* ZnCN2 (R-3m): r²SCAN V/N 11 A^3/atom; vs expt.: ZnCN2 (I-42d): volume 13.16 Å³/atom (293 K, diffraction)
* Mg2SnGeAs4 (#82): r²SCAN V/N 26 A^3/atom
* SrZnBiH (P4/nmm): r2SCAN+rVV10 V/N 22 A^3/atom
* Ti3V3Si2B (#189): r²SCAN V/N 13 A^3/atom
* Sc3GaS (#63): r²SCAN V/N 20 A^3/atom
* Pb2PtO4 (#135): HSE V/N 17 A^3/atom; vs expt.: Pb2PtO4 (Pbam): volume 16.30 Å³/atom (diffraction)
* AgTaWO6 (#46): r2SCAN+rVV10 V/N 15 A^3/atom
* RbSr(CO3)F (#187): rev-vdW-DF2 V/N 17 A^3/atom; vs expt.: volume 16.65 Å³/atom (293 K, diffraction)
* ZrVSi (#129): r2SCAN+D4 V/N 16 A^3/atom; vs expt.: volume 16.41 Å³/atom (diffraction)
* germanium selenide (#160): r²SCAN V/N 24 A^3/atom; vs expt.: GeSe (Pnma): volume 22.91 Å³/atom (diffraction)
* LaCu3 (#62): r²SCAN V/N 18 A^3/atom
* Au12TlSn6 (#148): r2SCAN+rVV10 V/N 22 A^3/atom